Task: estimate the r2SCAN result for intermetallic FeNi2 (space group P2/m, #10).
Answer: total magnetic moment per atom 1.42 μB per atom
Experimentally, FeNi2 (alloy, Fm-3m) has a saturation moment per atom of 1.444 μB (2 K, SQUID).

Task: estimate the PBE result for intermetallic MnFeNi2(1 1 0) (space group P4mm, #99) (3.5 Å thin film).
Answer: total magnetic moment per atom 2.07 μB per atom

Task: estimate the PBE result for MgCu2O3 (space group Pmmn).
Answer: total magnetic moment per atom 0.01 μB per atom

Q: What does LDA give for the calcium cobalt phosphide CaCo2P2 (space group I4/mmm, #139)?
A: The total magnetic moment per atom is 0.23 μB per atom.

Q: What does PBEsol give for intermetallic Fe3Ni(0 1 0) (space group Cmmm, #65) (3.9 Å thin film)?
A: The total magnetic moment per atom is 2.26 μB per atom.

Task: estimate the r2SCAN result for the (010) surface of RuTiO4 (space group Cmmm) (13.3 Å film).
Answer: total magnetic moment per atom 0.33 μB per atom

Task: estimate the LDA (VWN) result for a two-dimensional (2D) nanosheet of iron dichloride (space group R-3m, #166) (N = 2 layers).
Answer: total magnetic moment per atom 1.33 μB per atom

Task: estimate the PBEsol result for the (1 0 0) surface plane of cobalt indium antimonide Co2InSb (space group P21, #4) (4.9 Å thin film).
Answer: total magnetic moment per atom 0.58 μB per atom

Q: What does PBEsol give for TiNbO4 (space group I-4m2)?
A: The total magnetic moment per atom is 0.10 μB per atom.

Task: estimate the revPBE result for intermetallic MnCoPd2(1 1 0) (space group Pmmm, #47) (8.9 Å thin film).
Answer: total magnetic moment per atom 1.63 μB per atom

Task: estimate the MS2 result for a sheet of ZnCoBr4.
Answer: total magnetic moment per atom 0.50 μB per atom

Task: estimate the r2SCAN result for a sheet of TiBr3 (space group R-3) (1 layer).
Answer: total magnetic moment per atom 0.25 μB per atom